Within HSE06 hybrid DFT, RbNbO3 (space group P2/c) is found to have a computed E_g of 5.1 eV.
Within r²SCAN+rVV10, Cd2SeS (space group I4_1/amd) is found to have a computed E_g of 0.2 eV.
Within r2SCAN meta-GGA, Sc5Si6 (space group Cmmm) is found to have a computed E_g of 0.0 eV.
Within G0W0 with spin-orbit coupling, NaBeAlTe3 (space group Cc) is found to have a computed E_g of 3.5 eV.
Sr3La(CN2)2F5 (space group Cm) was studied in HSE06 hybrid DFT, where its computed E_g equals 5.4 eV.
Within DD-r²SCANH with spin-orbit coupling, spinel CdIn2Se4 (space group Fd-3m) is found to have a computed E_g of 1.4 eV. As measured, CdIn2Se4 (P-42m) has a band gap of 1.55 eV (photocurrent spectral response in a photoelectrochemical cell).
Within HSE06 hybrid DFT, AgNb3O8 (space group C2/c) is found to have a computed E_g of 3.0 eV.
Within r²SCAN+rVV10, InGaTeSe (space group P-6m2) is found to have a computed E_g of 0.7 eV.
CsMg4B3N6 (space group Immm) was studied in HSE06 hybrid DFT, where its computed E_g equals 2.3 eV.
Within r2SCAN meta-GGA, Mg9W12(OH)2S24Br16 (space group P3) is found to have a computed E_g of 1.7 eV.
Within DD-r²SCANH with spin-orbit coupling, Sr2Si3O8 (space group P2_1/c) is found to have a computed E_g of 8.4 eV.
Within HSE06 hybrid DFT, Mg2SnSiP4 (space group I-4) is found to have a computed E_g of 2.3 eV.